Calculated properties

formula	space group	case	method	remark	result	experiment
zinc-blende TiN	-	-	PBEsol	-	density of states within about 0.2 eV of the Fermi level 0.433 states/eV per atom; mean Fermi velocity 5.060 10⁵ m/s	-
NbSiC<sub>2</sub>	P3m1	ε<sub>biax</sub> = -1% in the (0001) plane	LAK	-	density of states within about 0.2 eV of the Fermi level 0.333 states/eV per atom	-
SnIn	C2/m	-	PBE+D3(BJ)	-	density of states within about 0.2 eV of the Fermi level 0.476 states/eV per atom; mean Fermi velocity 13.00 10⁵ m/s	-
C15 TiCo2	Fd-3m	-	revTPSS	-	density of states within about 0.2 eV of the Fermi level 1.341 states/eV per atom	-
NbCrC	P3m1	-	PBEsol	-	density of states within about 0.2 eV of the Fermi level 0.473 states/eV per atom; mean Fermi velocity 3.801 10⁵ m/s; shear modulus (Hill average) 126.3 GPa; Young's modulus (Hill average) 322.3 GPa; elastic constant C11 465.7 GPa; elastic constant C12 123.4 GPa	-
GdAuIn	P-62m	shear strain of +3% between the [11-20] and [0001] directions	PBE	doubtful	density of states within about 0.2 eV of the Fermi level 0.509 states/eV per atom; spin polarisation near the Fermi level -24.97 %	-
FeCoPt	Imm2	+1% uniaxial strain along [010]	PBEsol	-	density of states within about 0.2 eV of the Fermi level 1.125 states/eV per atom; mean Fermi velocity 2.753 10⁵ m/s; spin polarisation near the Fermi level -63.25 %; largest spin moment on one atom 2.699 μB; energy relative to the unstrained cell 0.448 meV/atom; uniaxial stress, positive in tension 1.168 GPa	-
AuBiSe<sub>2</sub>	P3m1	external pressure of 8 GPa	PBEsol	-	density of states within about 0.2 eV of the Fermi level 0.701 states/eV per atom	-
MnCd	Pm-3m	-	PBE	not the ground state	density of states within about 0.2 eV of the Fermi level 0.886 states/eV per atom; mean Fermi velocity 3.841 10⁵ m/s; spin polarisation near the Fermi level -61.87 %; shear modulus (Hill average) 23.40 GPa; Young's modulus (Hill average) 63.39 GPa; elastic constant C11 75.64 GPa	-
WMoCo<sub>6</sub>	P-6m2	-	PBEsol	-	density of states within about 0.2 eV of the Fermi level 1.034 states/eV per atom; spin polarisation near the Fermi level 1.03 %; largest spin moment on one atom 0.105 μB	-
TaNbMoP3	Amm2	-	PBEsol	-	density of states within about 0.2 eV of the Fermi level 0.339 states/eV per atom	-
MnP-type PtGe	-	-	rSCAN	-	density of states within about 0.2 eV of the Fermi level 0.236 states/eV per atom	-
half-Heusler MgAuSn	F-43m	-	WC	-	density of states within about 0.2 eV of the Fermi level 0.340 states/eV per atom; mean Fermi velocity 10.06 10⁵ m/s	-
HfN	P6<sub>3</sub>/mmc	-3% biaxial strain parallel to (0001), zero out-of-plane strain	LDA	-	density of states within about 0.2 eV of the Fermi level 0.268 states/eV per atom	-
Co<sub>2</sub>VSi	Fm-3m	-	TPSS	-	density of states within about 0.2 eV of the Fermi level 0.711 states/eV per atom; mean Fermi velocity 2.243 10⁵ m/s; spin polarisation near the Fermi level 92.80 %; largest spin moment on one atom 1.088 μB	-
PbAg<sub>4</sub>Sb<sub>2</sub>	R-3m	-	PBE	-	density of states within about 0.2 eV of the Fermi level 0.232 states/eV per atom	-
Ru<sub>3</sub>HgC	Pm-3m	uniaxial strain ε = -2% along [110]	rev-vdW-DF2	-	density of states within about 0.2 eV of the Fermi level 1.341 states/eV per atom	-
WSnSe<sub>4</sub>	P-6m2	ε<sub>biax</sub> = -2.4% in the (0001) plane	LAK	-	density of states within about 0.2 eV of the Fermi level 0.373 states/eV per atom	-
B2 TiRu	Pm-3m	ε<sub>biax</sub> = +3.6% in the (111) plane	PBE	-	density of states within about 0.2 eV of the Fermi level 0.280 states/eV per atom; mean Fermi velocity 5.979 10⁵ m/s; energy relative to the unstrained cell 34.05 meV/atom; mean in-plane stress, positive in tension 10.79 GPa	-
NbWC	P3m1	uniaxial strain ε = +1% along [11-20]	vdW-DF-C09	-	density of states within about 0.2 eV of the Fermi level 0.363 states/eV per atom; mean Fermi velocity 6.267 10⁵ m/s; energy relative to the unstrained cell 1.736 meV/atom; uniaxial stress, positive in tension 4.217 GPa	-
CdSnAsBi	R3m	-	PBEsol	doubtful	density of states within about 0.2 eV of the Fermi level 0.093 states/eV per atom	-
Ni4GeSn	P-6m2	at 5 GPa	r2SCAN	-	density of states within about 0.2 eV of the Fermi level 0.572 states/eV per atom	-
TaNb<sub>2</sub>C<sub>3</sub>	Amm2	-	PBE	-	density of states within about 0.2 eV of the Fermi level 0.825 states/eV per atom	-
RuBiO<sub>3</sub>	Pm-3m	-	PW91	-	density of states within about 0.2 eV of the Fermi level 0.749 states/eV per atom; spin polarisation near the Fermi level -45.17 %; largest spin moment on one atom 0.650 μB	-
NbTi<sub>3</sub>C<sub>4</sub>	Pmmm	+2.4% biaxial strain parallel to (001), zero out-of-plane strain	LDA	doubtful: the k-mesh, or the interpolation on it, may be too coarse	density of states within about 0.2 eV of the Fermi level 0.261 states/eV per atom	-
hcp Pd	P6<sub>3</sub>/mmc	-	PBEsol	-	density of states within about 0.2 eV of the Fermi level 2.452 states/eV per atom; mean Fermi velocity 2.378 10⁵ m/s	-
GaP	P63/mmc	-	LDA	-	density of states within about 0.2 eV of the Fermi level 0.395 states/eV per atom	-
Ni<sub>3</sub>Fe	R-3m	uniaxial strain ε = -2.4% along [0001]	PBEsol	-	density of states within about 0.2 eV of the Fermi level 1.188 states/eV per atom; mean Fermi velocity 2.730 10⁵ m/s; spin polarisation near the Fermi level -68.35 %; largest spin moment on one atom 2.454 μB; energy relative to the unstrained cell 7.961 meV/atom; uniaxial stress, positive in tension -9.732 GPa	unstrained Ni3Fe (Pm-3m): ordered moment = 2.75 μB (for Fe, neutron diffraction)
Y<sub>2</sub>ScNb	Pmm2	-	rVV10	-	density of states within about 0.2 eV of the Fermi level 1.189 states/eV per atom; mean Fermi velocity 2.371 10⁵ m/s	-
Zr4WC5	R-3m	-	r²SCAN+rVV10	-	density of states within about 0.2 eV of the Fermi level 0.207 states/eV per atom	-
SnGe3	R3m	+2% biaxial strain in the (11-20) plane	LDA	-	density of states within about 0.2 eV of the Fermi level 0.084 states/eV per atom	-
TaVN2	Pmm2	-3% uniaxial strain along [100]	revPBE	-	density of states within about 0.2 eV of the Fermi level 0.116 states/eV per atom; energy relative to the unstrained cell 22.97 meV/atom; uniaxial stress, positive in tension -24.75 GPa	-